DFT results

PBEsol run on wurtzite gallium nitride in P6_3mc, hexagonal, under uniaxial strain of -2% in the [0001] direction finished: volume per atom = 11 Å^3/atom [measured: unstrained GaN (P63mc): volume 11.52 Å³/atom (diffraction)]
PET-OMAD-S (machine-learned potential) run on La3PbTe4 in Pm-3m, cubic finished: volume per atom = 33 Å^3/atom
PBE+D3 run on plattnerite (lead dioxide) finished: volume per atom = 15 Å^3/atom [measured: volume 13.88 Å³/atom (diffraction)]
PBEsol run on B1 barium telluride, (001) plane strained biaxially by +2% finished: volume per atom = 43 Å^3/atom [measured: unstrained BaTe (Fm-3m): volume 42.62 Å³/atom (diffraction)]
PBEsol run on tungsten diboride (WB2) in R-3m, rhombohedral finished: volume per atom = 9 Å^3/atom [measured: WB2 (P6/mmm): volume 8.03 Å³/atom (diffraction)]
PET-OMat-S (machine-learned potential) run on osmium dioxide (OsO2) in P4_2/mnm, tetragonal, (110) plane strained biaxially by -1.5% finished: volume per atom = 11 Å^3/atom [measured: unstrained OsO2 (P42/mnm): volume 10.75 Å³/atom (diffraction)]
PET-MAD-S 1.6+D3(BJ) (machine-learned potential) run on wurtzite ZnS in P63mc, at 8 GPa finished: volume per atom = 18 Å^3/atom [measured: ZnS (P63mc) at ambient pressure: volume 19.81 Å³/atom (diffraction)]
LDA run on Rb3NbO8 in I-42m, tetragonal finished: volume per atom = 15 Å^3/atom
PBEsol run on Al3BN4 in Cm finished: volume per atom = 9 Å^3/atom
PBEsol run on zinc-blende BeS in F-43m, at 6 GPa finished: volume per atom = 13 Å^3/atom
PBE+rVV10L run on sudburyite (PdSb) in P63/mmc, +2% biaxial strain in the (0001) plane finished: volume per atom = 21 Å^3/atom [measured: unstrained PdSb (P63/mmc): volume 20.10 Å³/atom (diffraction)]
PBEsol run on ReGa2 in P6_3/mmc, hexagonal finished: volume per atom = 16 Å^3/atom
AIREBO (force field) run on C in Fd-3m, -1% biaxial strain in the (001) plane finished: volume per atom = 6 Å^3/atom [measured: unstrained C (Fd-3m): volume 5.67 Å³/atom (293 K, diffraction)]
PET-OMAD-S (machine-learned potential) run on KLiS in P4/nmm, tetragonal finished: volume per atom = 21 Å^3/atom
LDA run on AgAl in I4_1/amd, tetragonal finished: volume per atom = 16 Å^3/atom [measured: AgAl (R-3m): volume 17.18 Å³/atom (diffraction)]
MS2 run on B2 TiRu in Pm-3m, cubic finished: volume per atom = 14 Å^3/atom [measured: volume 14.42 Å³/atom (diffraction)]
WC run on LaZn in Pm-3m, cubic finished: volume per atom = 25 Å^3/atom [measured: volume 26.37 Å³/atom (diffraction)]
WC run on cubic BaF2 in Fm-3m, -1% biaxial strain in the (111) plane finished: volume per atom = 19 Å^3/atom [measured: unstrained BaF2 (Fm-3m): volume 19.86 Å³/atom (diffraction)]
CHGNet 0.3.0 (machine-learned potential) run on WC-type niobium nitride finished: volume per atom = 11 Å^3/atom [measured: volume 10.44 Å³/atom (diffraction)]
GFN1-xTB (tight binding) run on wurtzite germanium carbide, P = 1.5 GPa finished: volume per atom = 12 Å^3/atom
r2SCAN run on TiTaCu2 in Fm-3m, cubic finished: volume per atom = 15 Å^3/atom
PBE run on LiCa3 in Pm-3m finished: volume per atom = 38 Å^3/atom
LDA run on TiCu in P3m1, trigonal (remark: doubtful: it relaxed to a cell whose proportions differ from the given one's by over 8%) finished: volume per atom = 13 Å^3/atom [measured: TiCu (P4/mmm): volume 14.08 Å³/atom (diffraction)]
optB88-vdW run on NiAs-type scandium monotelluride finished: volume per atom = 26 Å^3/atom
PET-MAD-S 1.6 (machine-learned potential) run on GaIn2P3 in P3m1 finished: volume per atom = 24 Å^3/atom
LAK run on MgPbSnSe3 in P3m1, trigonal finished: volume per atom = 27 Å^3/atom
PW91 run on tetragonal magnesium hydride finished: volume per atom = 10 Å^3/atom [measured: volume 10.27 Å³/atom (diffraction)]
PBEsol run on VWCN in P3m1 finished: volume per atom = 9 Å^3/atom
PBEsol run on Li2ZrN2 in P-3m1, -0.8% biaxial strain in the (0001) plane finished: volume per atom = 10 Å^3/atom
PBEsol run on Ga2PSb in P-4m2, tetragonal finished: volume per atom = 24 Å^3/atom
WC run on alpha-Zr2N2S, P = 8 GPa finished: volume per atom = 14 Å^3/atom [measured: Zr2N2S (P-3m1) at ambient pressure: volume 14.43 Å³/atom (diffraction)]
PBE run on rhombohedral antimony finished: volume per atom = 32 Å^3/atom [measured: volume 30.20 Å³/atom (diffraction)]